Calculated properties

Within AM05, SnRhIrTi in I$\bar{4}$m2 is found to have a volume of 15 Å³/atom.

Within r²SCAN+rVV10+SOC, PdPtF6 in R-3 is found to have a volume of 13 Å³/atom. As measured, it has a volume of 13.11 Å³/atom (diffraction).

Within MS0, RbCsAs$_{2}$F$_{8}$ in C2 is found to have a volume of 20 Å³/atom.

Within optB88-vdW, ordered Ba$_{0.25}$Sr$_{0.75}$O in Pm$\bar{3}$m ((001) in-plane biaxial strain of -1%) is found to have a volume of 18 Å³/atom.